Compound; Space group; Functional; V/N [Å^3/atom]; observed
MnS₃Sb; #62; r²SCAN+rVV10; 20.8; -
C6H4N4O2Zn; P212121; r²SCAN+rVV10; 10.9; volume = 11.70 Å³/atom (293 K, diffraction)
LiPrSn; #186; r2SCAN meta-GGA; 25.8; -
F₅Fr₂Pd; #123; r2SCAN meta-GGA; 23.4; -
Au₂In₂Sc₃; #65; r2SCAN meta-GGA; 21.0; -
CrMgO₆Y₂; #2; r²SCAN+U; 11.0; -
AlCo₃V₂; #65; r2SCAN meta-GGA; 11.8; -
CsLuRb₂Te₃; #12; r²SCAN+rVV10; 48.5; -
AuSnTe₃; #2; r²SCAN+rVV10; 32.4; -
BiMgRu; #129; r2SCAN meta-GGA; 20.8; -
CrS₆Sc₂Zr; #146; r2SCAN meta-GGA; 20.5; -
S₆Sn₂Tl₃U; #12; r²SCAN+rVV10; 26.5; -